LAK predicts that scandium orthoaluminate [R32, rhombohedral] has a theoretical minimum direct band gap of 5.242 eV.
GGA-PBEsol gives dipotassium tritelluride [Pnma, orthorhombic] ((001) plane strained biaxially by +0.75%) (remark: doubtful: the k-points may have missed a band edge, or a crossing of bands) a theoretical minimum direct band gap of 0.784 eV.
AM05 predicts that the hafnium tin oxide HfSn3O8 [P-4m2, tetragonal] (cell parameters taken from HfZr3O8) has a theoretical minimum direct band gap of 1.603 eV.
GGA-PBEsol gives beryllium telluride [F-43m, cubic] a theoretical minimum direct band gap of 3.592 eV. In experiments on it, the smallest direct gap is 4.2 eV.
LDA predicts that Bi3 Sb1 Te6 [R3m, rhombohedral] ((0001) plane strained biaxially by -0.5%) has a theoretical minimum direct band gap of 0.296 eV.
PBE0 gives Ge5HfN8 [I-4] a theoretical minimum direct band gap of 3.186 eV.
HSE06 predicts that SnGe2Si [Cm] has a theoretical minimum direct band gap of 0.448 eV.
TASK predicts that cubic potassium metaaluminate has a theoretical minimum direct band gap of 5.979 eV.
revPBE predicts that the rhodium oxide Rh3O4 [Fd-3m, cubic] has a theoretical minimum direct band gap of 0.227 eV.
GW (G0W0 from PBEsol) gives S2 Se1 Zn3 [P3m1, trigonal] ((11-20) plane strained biaxially by -1.2%) a theoretical minimum direct band gap of 2.328 eV.
HSE03 predicts that cubic BaTiO3 [Pm-3m] has a theoretical minimum direct band gap of 2.972 eV. In the lab, it shows a band gap of 3.41 eV (thermal gap from high-temperature equilibrium conductivity (above 600 C), conductivity minimum vs PO2).
HSE06@PBE gives ordered Mg0.5Cd0.5SnO3 [R3, rhombohedral] ((0001) plane strained biaxially by +0.5%) a theoretical minimum direct band gap of 3.385 eV.
rSCAN gives KInS2 [R-3m] (on the lattice of KLuS2) a theoretical minimum direct band gap of 2.523 eV.
r²SCAN predicts that the lanthanum yttrium scandium oxide LaYSc2O6 [P-3m1, trigonal] has a theoretical minimum direct band gap of 3.703 eV.
GGA-PBE predicts that zirconium disulphide [P42/nmc, tetragonal] has a theoretical minimum direct band gap of 0.904 eV.
HSE06 predicts that Na3AsP2H18 [P-3m1] has a theoretical minimum direct band gap of 1.548 eV.
HSE06@PBE gives Ge1 O6 Si2 [C222, orthorhombic] (10 GPa) a theoretical minimum direct band gap of 6.906 eV.
GGA-PBE gives CsSrI3 [Pm-3m] a theoretical minimum direct band gap of 3.858 eV.
GGA-PBEsol gives antifluorite dilithium telluride (-1.5% [001] uniaxial strain) a theoretical minimum direct band gap of 3.115 eV.
GGA-PBEsol gives the potassium cadmium phosphide K4CdP2 [R-3m, rhombohedral] (-1.6% [11-20] uniaxial strain) a theoretical minimum direct band gap of 0.955 eV.
GGA-PBEsol gives NaI [Fm-3m] a theoretical minimum direct band gap of 3.540 eV. When it is measured, the band gap is 5.9 eV.
GGA-PBEsol gives the scandium indium nitride Sc2InN3 [P-3m1, trigonal] a theoretical minimum direct band gap of 2.080 eV.
GW (G0W0 from LDA) gives cubic perovskite RbZnF3 [Pm-3m] (+2% biaxial strain in the (110) plane, other dimensions held) a theoretical minimum direct band gap of 8.416 eV.
rSCAN gives ordered Sc0.5Al0.5N [P3m1, trigonal] (8 GPa) a theoretical minimum direct band gap of 3.736 eV.
GW (G0W0 from LDA) predicts that LiTaO3 [Pm-3m] has a theoretical minimum direct band gap of 4.834 eV. In experiments on LiTaO3 (R3c), the smallest direct gap is 4.9 eV (298 K).
HSEsol gives a two-dimensional (2D) nanosheet of Bi1 In2 Sb1 Te6 (uniaxially strained by +1% along a shortest lattice vector) a theoretical minimum direct band gap of 0.328 eV.
GW (G0W0 from PBEsol) gives scandium oxysulphide [P63/mmc, hexagonal] (+1.5% [1-100] uniaxial strain) a theoretical minimum direct band gap of 4.113 eV.
HSE06@PBE gives a two-dimensional (2D) nanosheet of GST-124 a theoretical minimum direct band gap of 0.892 eV.
GW (G0W0 from PBE) predicts that plumbous fluoride [Fm-3m, cubic] has a theoretical minimum direct band gap of 6.516 eV. Experiment gives it a band gap of 5.0 eV (CaF2 type, approximate).
GGA-PBE gives Al1 B1 N2 [P3m1, trigonal] a theoretical minimum direct band gap of 4.975 eV.
HSE06@PBE gives the lanthanum bismuth aluminum oxide LaBiAl2O6 [P42/mcm, tetragonal] a theoretical minimum direct band gap of 4.412 eV.
HSE06@PBE gives hexagonal boron nitride ((0001) plane strained biaxially by +3%) a theoretical minimum direct band gap of 4.561 eV. Measurements on BN (hexagonal (layered), P63/mmc) find a smallest direct gap of 6.42 eV (film, 300 K, photocurrent excitation spectroscopy).